First-principles data

| crystal | symmetry | system | experimental value | functional | remark | result |
|---|---|---|---|---|---|---|
| HfO3Zn | R3c, #161 | lattice fixed to that of ZnGeO3 | - | DFT-r2SCAN | - | average nearest-neighbor distance ⟨d_NN⟩ 1.894 Å; average of the 6 shortest interatomic distances from the Hf site 2.009 Å |
| Mg2Pb3S5 | R-3m, #166 | - | - | OFR2 | - | computed bandgap energy 0.3 eV |
| CGaOY | R-3m, #166 | - | - | SG4 | - | volume 13 Å³ per atom |
| BaO3Sr2 | P-3m1, #164 | - | - | DFT-HSE06 | - | computed direct band gap 4.153 eV |
| Pb3SeSn2Te4 | R-3m, #166 | - | - | MACE-MPA-0 (machine-learned potential) | - | single-crystal elastic constant C44 31.12 GPa; Poisson's ratio from the Hill-averaged bulk and shear moduli 0.276; polycrystalline longitudinal sound velocity 3.008 km/s; aggregate shear-wave velocity V_S 1.673 km/s; elastic Debye temperature θ_D 172.5 K |
| Zr8Fe3Ge | P422 | - | - | DFT-r2SCAN | - | net spin moment 0.3 Bohr magnetons per atom |
| Ga3BiSe4Te2 | Cm | on the lattice of BiSb3Se4Te2 | - | DFT-HSE06 | - | computed direct band gap 0.646 eV |
| Mg2Se3TeZn2 | Cm, #8 | - | - | TASK | doubtful | hole eff. mass (directional harmonic avg.) 0.566 mₑ |
| HfTa2W3 | Amm2, #38 | - | - | PET-MAD-S 1.6 (machine-learned potential) | without LO-TO splitting | highest Γ-point phonon frequency 183 cm⁻¹ |
| pyrochlore lutetium titanate | - | +0.5% uniaxial strain parallel to [001] | unstrained Lu2Ti2O7 (Fd-3m): density = 7290 kg/m³ | DFT-r2SCAN | - | ρ_calc 7.391 g cm⁻³; average nearest-neighbor distance ⟨d_NN⟩ 2.009 Å; shortest Ti–neighbor distance in the first coordination shell 1.949 Å; first-shell Ti bond distance (max.) 1.951 Å; avg. transverse strain ε_T -0.123 % |
| Bi2GeTe4 | R-3m, #166 | -1.5% strain along [0001], no Poisson relaxation | unstrained Bi2GeTe4 (R-3m): band gap = 0.2 eV | rVV10 | - | computed bandgap energy 0.4 eV |
| Cd2HgMg2Te5 | Imm2, #44 | - | - | MACE-MPA-0 (machine-learned potential) | - | volume 36 Å³ per atom |
| AuInPd4 | C2/m, #12 | 12 GPa | - | DFT-PBEsol | without LO-TO splitting | highest Γ-point phonon frequency 233 cm⁻¹ |
| Au3Cu | Pm-3m | -1% biaxial strain in the (110) plane | - | DFT-PBEsol | without LO-TO splitting | highest Γ-point phonon frequency 173 cm⁻¹ |
| ordered Sc0.875In0.125N | Cmmm, #65 | - | - | PET-OMat-S (machine-learned potential) | without LO-TO splitting | highest Γ-point phonon frequency 616 cm⁻¹ |
| MgHg3TeSe3 | Cm | - | - | DFT (LDA) | - | E_f -0.4 eV per atom |
| CoRh | Amm2, #38 | lattice fixed to that of FeCo | - | DFT-r2SCAN | doubtful: it relaxed to a cell whose proportions differ from the given one's by over 8% | net spin moment 1.4 Bohr magnetons per atom |
| Cs2SrMgBi2 | P-4m2 | - | - | AM05 | - | volume 44 Å³ per atom |
| TiSnPtS6 | P3m1 | - | - | r²SCAN+D3(BJ) | - | volume 20 Å³ per atom |
| Mo2NbTa3W2 | Pmm2, #25 | - | - | DFT-PBEsol | - | bulk modulus B_0 251 GPa |
| C3HfSi2 | Imm2, #44 | - | - | DFT-HSE06 | - | volume 12 Å³ per atom |
| TiZrGe2As2 | P4mm | - | - | WC | - | electronic DOS in a window of about ±0.2 eV centered on the Fermi energy 0.373 states/eV per atom |
| Ag3Pt | Pm-3m, #221 | +1% uniaxial strain parallel to [001] | - | vdW-DF2 | - | electronic DOS in a window of about ±0.2 eV centered on the Fermi energy 0.287 states/eV per atom; average v_F 9.819 10⁵ m/s; elastic strain energy 0.343 meV atom⁻¹; σ_uniaxial (tensile > 0) 0.503 GPa |
| Li2Sn2BrCl5 | P1 | - | - | DFT-HSE06 | - | computed bandgap energy 4.5 eV |
| zinc-blende scandium mononitride | F-43m, #216 | - | ScN (Fm-3m): band gap = 0.9 eV | DFT-HSE06 | - | computed bandgap energy 3.6 eV |
| O9Sr3Y4 | R3, #146 | - | - | BLYP | - | average electron effective mass 0.45 mₑ |
| CdMgS3Zn | R3m, #160 | - | - | AM05 | - | volume 22 Å³ per atom |
| BaAgBr3 | C2/m | - | - | DFT-PBEsol | - | ε_s 8 |
| Al2PtSc6 | P-62m, #189 | lattice fixed to that of Hf6PtAl2 | - | DFT-r2SCAN | without LO-TO splitting | highest Γ-point phonon frequency 296 cm⁻¹ |
| Mo2Ta3W | P4/mmm, #123 | - | - | DFT-r2SCAN | - | resistivity ρ at 300 K 6 micro-ohm cm |
| AsScTeY | R3m, #160 | - | - | DFT-PBEsol | - | single-crystal elastic constant C13 51.16 GPa; single-crystal elastic constant C33 144.4 GPa; single-crystal elastic constant C44 63.31 GPa; polarization-averaged intraband plasma energy 2.966 eV; Drude plasma frequency for light polarized in the basal plane 3.475 eV; intraband plasma energy for polarisation parallel to the c axis 1.498 eV |
| LuNb2O8Sc | Cm, #8 | lattice fixed to that of LuAlNb2O8 | - | DFT-PBEsol | - | lowest q = 0 optical phonon frequency ν_opt (minus sign if imaginary) 67.44 cm⁻¹ |